First-principles data

DFT (PBEsol) gives KAuC2 (space group P42/mmc) (+2.4% biaxial strain in the (001) plane) a static dielectric constant ε_0 of 10.2. EAM (force field) predicts that Pd3AgCu2 (space group P-3m1, #164) has a softest optical mode frequency at q = 0 (negative if unstable) of 42.96 cm-1. hybrid DFT (HSE06) predicts that GaAl2BN4 (space group I-42m, #121) (biaxially strained by -3% in the (001) plane, cell otherwise fixed) has a computed minimum direct band gap of 4.516 eV. MACE-MPA-0 (machine-learned potential) predicts that BaIrPdO6 (space group P312) (-0.8% biaxial strain in the (0001) plane) has a softest optical mode frequency at q = 0 (negative if unstable) of 82.40 cm-1. DFT (PBEsol) gives RbSrCaO6I (space group R3, #146) a bulk modulus of 59 GPa. DD-r2SCANH predicts that β-TaNO (space group P21/c, #14) (under biaxial strain of +2% in the (001) plane) has a computed energy gap of 3.15 eV. Experiment gives unstrained TaNO (P21/c) a band gap of 2.4 eV (powder, diffuse reflectance). DFT (PBEsol) gives SrAl2H2 (space group P-3m1, #164) an average volume per atom of 16.0 Å³/atom. As measured, it has a volume of 16.75 Å³/atom (diffraction). DFT-LDA predicts that CsRbCaBr4 (space group I4mm, #107) has a CBM effective mass of 0.35 mₑ. DFT (r2SCAN) predicts that Zn7S2Se2Te3 (space group C2/m, #12) (in the Sn7S2Se2Te3 lattice) has a mean nearest-neighbor separation of 2.425 Å and an average nearest-neighbor distance at the 6-coordinate Zn site of 2.980 Å. WC gives BeZn3O4 (space group I-42m, #121) (at 7.5 GPa) a computed minimum direct band gap of 1.667 eV. DFT (r2SCAN) predicts that ordered Cd0.2Hg0.8Se0.6Te0.4 (space group Imm2, #44) has a softest optical mode frequency at q = 0 (negative if unstable) of 13.12 cm-1. DFT (PBEsol) predicts that BaAl2Sn3 (space group P6/mmm) (remark: doubtful: it relaxed to a cell whose proportions differ from the given one's by over 8%) has an E_f of -0.18 eV per atom. r2SCAN+D3(BJ)-ATM gives ordered Ba1.5Sr0.5GeTe4 (space group Pm, #6) a harmonic average of the effective mass of holes over crystal directions of 0.372 mₑ. DFT (PBEsol) predicts that BaSbO3 (space group R-3, #148) has a CBM effective mass of 0.29 mₑ. DFT (r2SCAN) predicts that ordered Si0.5Sn0.5 (space group P-6m2, #187) (under biaxial strain of +2% in the (0001) plane) has a lattice strain perpendicular to the (0001) planes of -0.567 %. LAK predicts that zinc-blende CdSe (space group F-43m) has a computed energy gap of 1.23 eV. Measurements on it find a band gap of 1.7 eV (zincblende, 300 K).